Simulation summary

- rhombohedral Bi<sub>2</sub>Te<sub>3</sub> (R-3m): HSE06 calculated VBM–CBM gap 0.8 eV; vs experimental value: band gap = 0.14 eV (rhombohedral, ceramic, 300 K, FTIR optical absorption)
- ordered GaI<sub>0.5</sub>Br<sub>2</sub>Cl<sub>1.5</sub> (P2): HSE06 calculated VBM–CBM gap 3.0 eV
- CsRbMoSe<sub>4</sub> (Pnma): DD-r2SCANH with spin-orbit coupling calculated VBM–CBM gap 2.2 eV
- Cs<sub>3</sub>NaTiO<sub>4</sub> (P2<sub>1</sub>3): r2SCAN calculated VBM–CBM gap 2.7 eV
- Li<sub>7</sub>B<sub>2</sub> (Pmmn): r2SCAN calculated VBM–CBM gap 0.0 eV
- MgTiO(PO<sub>4</sub>)F (P2<sub>1</sub>2<sub>1</sub>2<sub>1</sub>): r2SCAN calculated VBM–CBM gap 3.4 eV
- Ba<sub>2</sub>NCl (R-3m): HSE06 calculated VBM–CBM gap 1.9 eV
- HgVO<sub>3</sub> (P-1): HSE06 calculated VBM–CBM gap 2.7 eV
- CoTh2N3 (Immm): r2SCAN calculated VBM–CBM gap 0.0 eV
- PbBI<sub>5</sub> (I-4): HSE06 calculated VBM–CBM gap 2.6 eV
- BaIrN (P4<sub>2</sub>/mmc): r2SCAN+D3 calculated VBM–CBM gap 0.0 eV
- Sr<sub>2</sub>PtTiO<sub>6</sub> (I4/m): r2SCAN calculated VBM–CBM gap 1.4 eV